Q: What does r2SCAN meta-GGA give for Rb$_{17}$Gd$_5$O$_{16}$ in P2$_1$/m (remark: the magnetic order is undecided)?
A: The net spin moment is 0.00 μ_B/atom.

Task: estimate the r2SCAN+U result for Cs2MnBr6 in Fm-3m.
Answer: net spin moment 0.00 μ_B/atom

Task: estimate the r2SCAN+rVV10 result for CsAuCl2 in R-3m (no spin).
Answer: mass density 5.03 g/cm3 and E$_{coh}$ per atom 3.13 eV per atom

Task: estimate the r2SCAN meta-GGA result for Zr$_4$AsP$_3$ in P-3m1.
Answer: B$_0$ 137 GPa

Q: What does r2SCAN+rVV10 give for TaTl$_3$Po$_4$ in I-43m?
A: The net spin moment is 0.00 μ_B/atom.

Task: estimate the r2SCAN meta-GGA result for Mo$_7$Mn in Im-3m.
Answer: maximum local magnetic moment 3.22 μB, magnetisation μ$_{0M}$ 0.22 T, absolute spin polarisation at the Fermi level 2 % and energy change from FM to the most stable non-FM ordering 147.3 meV per magnetic atom

Q: What does DFT (PBE) give for MoIrP in P-62m?
A: The mean atomic volume is 14.2 Å³/atom.

Task: estimate the r2SCAN linear response, Monte Carlo result for PdAs2O6 in P-31m.
Answer: AFM transition temperature T_N from linear-response J$_{ij}$ 130 K
In the lab, PdAs2O6 (P-31m) shows a Néel temperature of 150 K (approximate).

Task: estimate the r2SCAN+rVV10 result for NaCd$_2$InS$_4$ in R-3m.
Answer: mass density 4.48 g/cm3 and E$_{coh}$ per atom 3.27 eV per atom

Task: estimate the r2SCAN+U result for BiFeO3 in Cm.
Answer: maximum local magnetic moment 3.84 μB, magnetisation μ$_{0M}$ 0.00 T and energy change from FM to the most stable non-FM ordering -49 meV per magnetic atom
Experimentally, BiFeO3 (R3c) has an ordered moment of 3.8 μB (for Fe, approximate). Experimentally, BiFeO3 (rhombohedral perovskite) has a saturation magnetisation of 0.00616 T (weak ferromagnetism of antiferromagnet, polycrystalline film on glass).

Q: What does r2SCAN meta-GGA give for OsBe$_2$ in P-62m?
A: The mass density is 10.63 g/cm3, the energy above the lowest-energy combination of other phases is 423 meV/atom, the E$_{coh}$ per atom is 5.14 eV per atom and the electronic DOS g(E$_F$) is 0.35 per eV per atom.

Q: What does r2SCAN+rVV10 give for AgSrScTe$_3$ in Cmcm?
A: The shear modulus μ is 20 GPa and the E-modulus is 52 GPa.

Q: What does r2SCAN+D4 give for NO$_2$ in R-3m?
A: The mean atomic volume is 12.1 Å³/atom.
In experiments on NO2 (P21/c), the volume is 13.54 Å³/atom (228 K, diffraction).

Q: What does r2SCAN meta-GGA give for MnF$_3$ in R-3c?
A: The ΔH$_f$ is -2.84 eV per atom.
As measured, MnF3 (C2/c) has a formation enthalpy of -1071 kJ/mol, or -2.775 eV/atom (298.15 K).

Task: estimate the r2SCAN+rVV10 result for CsPbIBr$_2$ in P4/mmm.
Answer: mass density 4.78 g/cm3, energy above the lowest-energy combination of other phases 48 meV/atom and E$_{coh}$ per atom 3.00 eV per atom

Q: What does r2SCAN meta-GGA give for BaPaUO$_6$ in P4/nmm?
A: The ΔH$_f$ is -3.65 eV per atom.

Q: What does r2SCAN+rVV10 give for LiCdI$_3$ in R3m (spin-unpolarized)?
A: The ΔH$_f$ is -0.93 eV per atom.

Task: estimate the r2SCAN meta-GGA result for a (111)-oriented W$_2$TcIr surface in Pmm2.
Answer: surface energy 2.88 J/m^2

Q: What does r2SCAN meta-GGA give for Li3CeAs2 in P-3m1?
A: The ΔH$_f$ is -1.15 eV per atom.

Q: What does r2SCAN+U give for Ba$_2$NiIrO$_6$ in Fm-3m?
A: The mass density is 7.90 g/cm3 and the energy above the lowest-energy combination of other phases is -27 meV/atom.

Task: estimate the HSE06 hybrid DFT result for Ba$_2$FeO$_3$Br in P4/nmm.
Answer: Heyd–Scuseria–Ernzerhof (HSE06) energy gap E$_g$ 3.83 eV

Task: estimate the LDA against the same mixture result for GdTa$_4$C$_5$ in R-3m (compare: mixture).
Answer: ΔE$_{LDA}$ vs. competing-phase mixture -4 meV/atom

Task: estimate the r2SCAN meta-GGA result for La2ZnTiO6 in I4/m.
Answer: net spin moment 0.00 μ_B/atom

Q: What does r2SCAN meta-GGA give for KGe$_2$N$_3$ in C2/c?
A: The net spin moment is 0.00 μ_B/atom.